1. C3Hf4N (R-3m, No. 166): PBEsol energy of formation -1.30 eV per atom
2. CGeSi2 (P3m1, No. 156), (11-20) surface, 6.9 Å thick film: PBEsol mean distance to the nearest neighbour 2.050 Å, distance between the film's outermost nuclei 6.969 Å, shortest distance between two atoms 1.781 Å
3. AlPO4 (P21), (001) surface, 4.5 Å film: PBEsol electron affinity 2.68 eV
4. α-cristobalite O2Si (P41212, No. 92): PBE lattice constant a 5.083 Å, lattice constant c 7.096 Å, density 2.177 g/cm³, mean distance to the nearest neighbour 1.626 Å, shortest distance between two atoms 1.626 Å [measured: a = 4.97, c = 6.94 Å (low-cristobalite), density 2.26 g/cm³ (cristobalite, X-ray density, phase in fly ash sintered at 1200 C, X-ray diffraction)]
5. ordered Sn0.5Ge1.5SiN4 (Pm, No. 6), neutral point defect V_N (site 4 of 8), supercell of 28 atoms: BLYP+D3 (remark: doubtful) net spin moment of the cell 0.498 μB, largest spin moment on one atom 0.138 μB
6. rock-salt NZr, (110) surface, 9.6 Å thick film: AM05 density of states within about 0.2 eV of the Fermi level 0.310 states/eV per atom
7. GaN6Sc5 (C2/m, No. 12), (100) surface, 20.3 Å thick film: PBE mean distance to the nearest neighbour 2.202 Å, distance between the film's outermost nuclei 17.93 Å, shortest distance between two atoms 2.162 Å
8. ordered Sb2Se2.5S0.5, ultrathin sheet: PBEsol energy of formation -0.22 eV per atom
9. B2 LaMg (Pm-3m, No. 221), (110) surface, 8.4 Å thick film: r2SCAN work function 3.27 eV
10. ordered CdTe0.75Se0.25 (P-43m, No. 215): vdW-DF-cx elastic Debye temperature 143.6 K
11. ordered Si0.5Ge0.5 (Cm, No. 8), neutral point defect V_Si (next to 2 Ge and 2 Si), 30-atom simulation cell, Ge-rich chemical potentials: PBEsol defect formation energy 3.05 eV
12. chalcopyrite InLiTe2, (110) surface, 9.2 Å thick film: PBE surface energy 0.28 J/m²
13. HfS4Sn (C2/m, No. 12), ultrathin sheet, 1-layer-thick film: PBE ionization potential 6.52 eV
14. CaO3Zr (P3m1, No. 156), neutral point defect V_Zr, (0001) biaxial strain ε = +2% (indexed on the ordered crystal's axes), 30 atoms per cell: HSE06@PBE theoretical widest gap near the Fermi level 2.724 eV, theoretical gap between filled and empty levels 1.953 eV, net spin moment of the cell 2 μB, largest spin moment on one atom 0.492 μB
15. ordered Si2Sn0.5Ge0.5C (Pm, No. 6): GFN1-xTB (tight binding) bulk modulus 101 GPa
16. Mg6Se5Te (P31m, No. 157): PBEsol hole mass (harmonic mean over directions) 0.542 m_e, shear modulus (Hill average) 13.85 GPa, Young's modulus (Hill average) 37.75 GPa, highest zone-centre vibration of the computed cell 292.8 cm⁻¹, energy of mixing from MgTe and MgSe in the P63mc structure 5.564 meV/atom, Poisson's ratio (Hill average) 0.362
17. CrIr6MnSi8 (R3, No. 146): r2SCAN net moment 0.20 μB per atom
18. ordered Ba0.5Sr0.5TiO3 (I4mm, No. 107): PBE highest zone-centre vibration of the computed cell 767.6 cm⁻¹
19. cubic O3SrTi (Pm-3m, No. 221), point defect Y_Sr, 1-in-8 replacement: PW91 (remark: doubtful: it includes the strain energy of another functional's geometry) substitution energy -0.11 eV
20. orthorhombic Ca2Sn, (001) surface, 19.2 Å thick film: r2SCAN+rVV10 (remark: doubtful: it includes the strain energy of another functional's geometry) surface energy 1.19 J/m²
21. ordered InP0.5As0.25Sb0.25 (Pmm2, No. 25): GFN1-xTB (tight binding) volume 28.6 Å³ per atom
22. ordered Hf0.5Ti0.5O2 (I41/amd, No. 141): PBEsol volume 9.9 Å³ per atom
23. Cu2Te2Tl (I4/mmm, No. 139): LDA density of states within about 0.2 eV of the Fermi level 0.319 states/eV per atom
24. CuPt-ordered InGaP2 (R3m), (11-20) surface, 8.0 Å film: r2SCAN mean distance to the nearest neighbour 2.386 Å, distance between the film's outermost nuclei 6.762 Å, shortest distance between two atoms 2.320 Å
25. C2Zr3 (R3m, No. 160), point defect Si_C (site 1 of 2), 25% Si doping: PBE (remark: doubtful: the average over energy may be far from the value at the Fermi level itself, and can even change the other way) density of states within about 0.4 eV of the Fermi level 0.615 states/eV per atom
26. N3NbTaV (P3m1, No. 156), neutral point defect Vac_N (next to 3 Nb and 3 V), 24-atom cell, chemical potentials of the pure elements: PBE defect formation energy 3.99 eV
27. Al2Cu (Immm): LDA density of states within about 0.2 eV of the Fermi level 0.350 states/eV per atom
28. CdInO4Sc (R3m, No. 160): PBE mean electron mass 0.24 electron masses
29. NiPtSi2 (Pmn21, No. 31), (100) surface, 5.3 Å thick film: PBE mean distance to the nearest neighbour 2.307 Å, distance between the film's outermost nuclei 3.391 Å, shortest distance between two atoms 2.250 Å
30. ordered Li2MgSi0.5Ge0.5O4 (Pm, No. 6): HSE06 theoretical band gap 6.13 eV
31. Ca2F6Sr (I4/mmm, No. 139): LDA theoretical widest gap near the Fermi level 6.728 eV, theoretical gap between filled and empty levels 6.728 eV
32. orthorhombic GeS, ultrathin sheet, layer count 4: rev-vdW-DF2 ionization potential 5.10 eV [measured: GeS (orthorhombic (GeS-type, Pnma)): ionisation energy 5.7 eV (photoemission)]